Na2Ca(CO3)2 (#148) by r²SCAN → volume per atom 11.9 A^3/atom; vs experimental value: Na2Ca(CO3)2 (Pbca): volume = 12.20 Å³/atom (296 K, diffraction)